DFT results

Na2SnF6 (P-31m) by rMS-RPBEl => electron effective mass 0.75 m₀
Na<sub>3</sub>VO<sub>8</sub> (I-42m) by r²SCAN+D3(BJ) => calculated energy gap 1.46 eV
tetragonal ZrO<sub>2</sub> by PET-OMAD-S+D3(BJ) (machine-learned potential) => volume 10.9 Å³ per atom; vs measured: volume 11.16 Å³/atom (diffraction)
MgIn<sub>2</sub>O<sub>4</sub> (Cmcm) by HSE06 => calculated E<sub>g</sub>^dir 3.143 eV
MgS (P42/mnm) by HSE06+BSE => n at 589 nm including e–h interaction 2.190; vs measured: MgS (B1, Fm-3m): refractive index 2.271 (at 589 nm)
Zr<sub>6</sub>Ta<sub>3</sub>IrRh<sub>2</sub> (Cmmm) by r2SCAN => volume 19.0 Å³ per atom
Ce<sub>2</sub>Fe<sub>3</sub>CoP<sub>4</sub> (C222) by PBEsol => enthalpy of formation -1.09 eV per atom
Li<sub>2</sub>SnPbSe<sub>3</sub> (Cm) by HSE06 => calculated energy gap 0.92 eV
AlIn3P4 (Pm-3m) by PET-OMat-S (machine-learned potential) => volume 19.9 Å³ per atom
NaSbS<sub>2</sub> (R3m) by PET-OMAD-S (machine-learned potential) => enthalpy of formation -0.65 eV per atom
delafossite LaCuO2 (R-3m) by PBEsol+D3(BJ) => softest optical mode frequency at q = 0 (negative if unstable) 111.1 1/cm
BaCuInSn (R3m) by rev-vdW-DF2 => DOS near E<sub>F</sub> (about ±0.2 eV) 0.543 states/eV per atom, average band velocity magnitude at E<sub>F</sub> 4.167 10⁵ m/s